DFT results

At the PBE+SOC level, PbSiO3 (space group Pm-3m) (+0.8% biaxial strain in the (111) plane) shows a reciprocal of the direction-averaged inverse hole effective mass of 0.490 m0. As measured, unstrained YCuTe2 (low-temperature trigonal, P-3m1) has a band gap of 0.6 eV (ceramic). According to PBE0, YCuTe2 (space group P3m1) (+2.4% biaxial strain in the (10-10) plane, other dimensions held) has a calculated band gap Eg of 1.9 eV.